CuCo7Nb3Ti (space group #160) (uniaxially strained by -3% along [11-20]) was studied in PBEsol, where its mean density of states in a window of roughly ±0.4 eV centred on EF equals 1.423 states/eV per atom, its strain-induced change in total energy equals 12.64 meV atom⁻¹ and its uniaxial stress (+ tensile, − compressive) equals -10.74 GPa.

Sn2Cu4Sr (space group #140) was studied in PBEsol, where its bulk modulus B0 equals 88 GPa.

Y2V2O7 (space group Fd-3m) (at 3 GPa) was studied in HSE06, where its magnetization M equals 0.18 μB per atom.

Within r2SCAN, GaInPt4Y2 (space group #164) is found to have a volume per atom of 19.5 A^3/atom.

Within PBEsol, AlRhU (space group #189) (uniaxially strained by +0.75% along [0001]) is found to have a lattice parameter a of 6.687 Å, a c of 4.165 Å, a mass per unit volume of 11.36 g/cm3, a mean nearest-neighbor separation of 2.694 Å, a minimum distance from Al to its nearest neighbors of 2.609 Å and a maximum distance from Al to its first-shell neighbors of 3.238 Å. Experiment gives unstrained AlRhU (P-62m) a = 6.97 Å (295 K).

Y2SrBaO5 (space group #2) was studied in r2SCAN, where its calculated lowest direct bandgap equals 3.684 eV.

ScAl4N5 (space group Immm) (-1.2% biaxial strain in the (001) plane) was studied in PBEsol, where its strong-absorption onset (α = 10 μm⁻¹) equals 3.917 eV, its optical reflectivity at a wavelength of 589 nm equals 21.19 %, its RI at 589 nm equals 2.705, its Im(ñ) at 589 nm equals 0.046, its RI at 193 nm equals 2.902 and its Im(ñ) at 193 nm equals 0.791. In experiments on Al0.8Sc0.2N (wurtzite, P63mc), the refractive index is 2.124 (film, at 1550 nm, in the basal plane, prism coupling).

Within r²SCAN+D3(BJ)-ATM, monoclinic Cu2SiS3 (space group #9) (biaxial ε∥ = +3%, (001) plane) is found to have a direction-averaged hole mass mh (harmonic mean) of 1.038 m₀, a strain-induced change in total energy of 16.79 meV atom⁻¹ and an average in-plane normal stress (+ tensile, − compressive) of 5.002 GPa.

In4Pt (space group #229) was studied in PBEsol (remark: doubtful), where its mean density of states in a window of roughly ±0.2 eV centred on EF equals 0.541 states/eV per atom.

Within r2SCAN, Pb4CdS5 (space group Immm) is found to have a volume per atom of 25.4 A^3/atom.

MnLi2SiSe4 (space group #121) (biaxial ε∥ = +0.75%, (001) plane) was studied in r2SCAN, where its maximum local spin moment equals 4.414 μ_B, its strain-induced change in total energy equals 0.496 meV atom⁻¹ and its average in-plane normal stress (+ tensile, − compressive) equals 0.471 GPa.

PtBa4 (space group #221) was studied in MACE-MPA-0 (machine-learned potential), where its ΔHf equals -0.37 eV per atom.

Sn4ZnPt3La2 (space group #115) (biaxial ε∥ = -1.5%, (001) plane) was studied in PBEsol, where its mean density of states in a window of roughly ±0.2 eV centred on EF equals 0.405 states/eV per atom and its average in-plane normal stress (+ tensile, − compressive) equals -0.573 GPa.

Ni2RhAl5 (space group P2) was studied in PBEsol, where its volume per atom equals 13.3 A^3/atom.

Within PBEsol, Hf3Si3N8 (space group #146) (biaxial ε∥ = +3%, (0001) plane) is found to have a lattice parameter a of 9.428 Å, a c of 6.585 Å, a mass per unit volume of 7.191 g/cm3, a mean nearest-neighbor separation of 1.812 Å, a minimum distance from N to its nearest neighbors of 1.715 Å and a maximum distance from N to its first-shell neighbors of 1.975 Å.

IrZr6Sb2 (space group #189) was studied in vdW-DF-cx, where its calculated band-gap energy equals 0.00 eV.

Within r²SCAN+D3(BJ), Sc2CF2 (space group #166) (+2.25% shear deformation between [11-20] and [0001]) (remark: doubtful) is found to have a direction-averaged hole mass mh (harmonic mean) of 1.072 m₀.

AlGa2As3 (space group #119) (biaxial ε∥ = +2.4%, (001) plane) was studied in PBEsol, where its strain-induced change in total energy equals 8.444 meV atom⁻¹ and its average in-plane normal stress (+ tensile, − compressive) equals 2.468 GPa.

Within PBEsol, GaB2As2Sb (space group #44) (biaxial ε∥ = -0.5%, (100) plane) is found to have a mean density of states in a window of roughly ±0.2 eV centred on EF of 0.177 states/eV per atom, a strain-induced change in total energy of 0.684 meV atom⁻¹ and an average in-plane normal stress (+ tensile, − compressive) of -1.123 GPa.

CdPb4Te5 (space group #139) was studied in PBEsol, where its strong-absorption onset (α = 10 μm⁻¹) equals 1.109 eV, its optical reflectivity at a wavelength of 589 nm equals 67.85 %, its RI at 589 nm equals 4.678, its Im(ñ) at 589 nm equals 5.095, its RI at 193 nm equals 1.392 and its Im(ñ) at 193 nm equals 1.785.

HgAu2SiS2Se2 (space group #42) was studied in HSE06, where its calculated band-gap energy equals 0.48 eV.

Within r²SCAN+D3(BJ), NbW3S4Se4 (space group Imm2) (+3% uniaxial strain along [001], other dimensions held) is found to have a mean density of states in a window of roughly ±0.4 eV centred on EF of 0.289 states/eV per atom, a strain-induced change in total energy of 11.26 meV atom⁻¹ and a uniaxial stress (+ tensile, − compressive) of 5.790 GPa.

NiPtSn8 (space group C222) was studied in r2SCAN, where its mean density of states in a window of roughly ±0.2 eV centred on EF equals 0.358 states/eV per atom.

ZnCdMg2Te4 (space group #6) was studied in LDA (remark: doubtful: it includes the strain energy of another functional's geometry), where its ΔHf equals -0.58 eV per atom.

Ga3Al3N4As2 (space group P3m1) was studied in MACE-MPA-0 (machine-learned potential) (remark: without LO-TO splitting), where its top zone-centre optical mode equals 652 cm^-1.

Within r2SCAN, Hf3NbO8 (space group Cmmm) (+3% uniaxial strain along [010]) is found to have a lattice parameter a of 7.124 Å, a lattice constant b of 10.37 Å, a c of 3.530 Å, a mass per unit volume of 9.637 g/cm3, a mean nearest-neighbor separation of 2.190 Å and a minimum distance from Nb to its nearest neighbors of 2.185 Å.

C26H26S2 (space group #2) was studied in LDA (remark: doubtful), where its me* equals 3.24 m₀.

Within HSE06+D3(BJ), C12H14Cl4N4O2Pt (space group #2) is found to have a me* of 2.75 m₀.

Within BEEF-vdW, Zn4Ca2SrBaGe4 (space group #12) is found to have a mean density of states in a window of roughly ±0.4 eV centred on EF of 0.246 states/eV per atom.

Within r2SCAN, Fe2Ca2NaN3 (space group #9) is found to have a mass per unit volume of 3.619 g/cm3, a mean nearest-neighbor separation of 2.066 Å, a lattice parameter a of 6.225 Å, a lattice constant b of 10.99 Å, a c of 6.889 Å and a lattice angle β of the conventional cell of 90.14 °.

Within PET-OMat-S (machine-learned potential), Bi2AuCuBa4 (space group #123) is found to have a volume per atom of 37.2 A^3/atom.

Within MACE-MPA-0 (machine-learned potential), IrHf (space group #123) is found to have a volume per atom of 17.4 A^3/atom.